Benchmark for TiBr3 (P-1)

Volume: calculated: r2SCAN+rVV10 28.05 Å³/atom; PBE+D3(BJ) 26.55 Å³/atom; DFT-PBE 32.8 Å³/atom; r2SCAN+U+rVV10 28.65 Å³/atom | expt.: 27.89 Å³/atom (diffraction)